Ba8In2Sn (space group C2/m) by r²SCAN => atomic volume 46.9 Å³ per atom
Ba3AuZn3 (space group C2/m) by r²SCAN => atomic volume 31.4 Å³ per atom
Au3Zn2In2 (space group C2/m) by r²SCAN => atomic volume 19.2 Å³ per atom
W<sub>3</sub>Mo<sub>13</sub> (space group Amm2) by r²SCAN => atomic volume 15.7 Å³ per atom
Li<sub>5</sub>GaO<sub>4</sub> (pentalithium gallate) (space group Pmmn) by r²SCAN => atomic volume 9.5 Å³ per atom [expt.: Li5GaO4 (Pbca): volume 9.60 Å³/atom (diffraction)]
SrMnGa2Ge (space group P4/mmm) by r²SCAN => atomic volume 21.0 Å³ per atom
Sr<sub>10</sub>Ge<sub>6</sub>F (space group I-42m) by r²SCAN => atomic volume 30.5 Å³ per atom
LaPd<sub>2</sub>Ag (space group R-3m) by r²SCAN => atomic volume 21.4 Å³ per atom
La<sub>8</sub>Pd<sub>4</sub>O<sub>21</sub> (space group P6<sub>3</sub>cm) by r²SCAN => atomic volume 13.9 Å³ per atom
MnFeSi2O6 (space group C2/c) by r2SCAN+U => atomic volume 11.5 Å³ per atom
C<sub>14</sub>H<sub>8</sub>CuF<sub>4</sub>O<sub>5</sub> (space group P-1) by r2SCAN+rVV10 => atomic volume 10.6 Å³ per atom
Y<sub>3</sub>Pd<sub>2</sub>Ge<sub>4</sub> (space group C2/m) by r²SCAN => atomic volume 20.1 Å³ per atom
NdCu4P2 (space group Pnnm) by r²SCAN => atomic volume 14.7 Å³ per atom [expt.: volume 15.01 Å³/atom (diffraction)]
DyAl (space group Pbcm) by r²SCAN => atomic volume 23.1 Å³ per atom
Sc<sub>3</sub>Co<sub>7</sub>Ga<sub>2</sub> (space group R-3m) by r²SCAN => atomic volume 13.8 Å³ per atom
La<sub>4</sub>IrPd (space group C2/c) by r²SCAN => atomic volume 32.0 Å³ per atom
orthorhombic Fr2LiAsS4 (space group Cmc2_1, #36) by r2SCAN+rVV10 => atomic volume 30.5 Å³ per atom
KGeH<sub>3</sub> (potassium germyl) (space group P2<sub>1</sub>/m) by r²SCAN => atomic volume 16.8 Å³ per atom
YNi2Sn2 (space group P4/nmm) by r²SCAN => atomic volume 19.1 Å³ per atom
Tl2HfBr2Cl4 (space group C2/m) by r2SCAN+rVV10 => atomic volume 28.6 Å³ per atom
Fr2AmBr4 (space group I4/mmm) by r2SCAN+rVV10 => atomic volume 44.5 Å³ per atom
C<sub>12</sub>H<sub>19</sub>Cl<sub>3</sub>O<sub>3</sub>Si<sub>2</sub> (space group P-1) by r2SCAN+rVV10 => atomic volume 10.4 Å³ per atom
Sr4MnP4 (space group P42/nmc) by r2SCAN+rVV10 => atomic volume 26.9 Å³ per atom
PaOTeI (space group R3m) by r2SCAN+rVV10 => atomic volume 26.1 Å³ per atom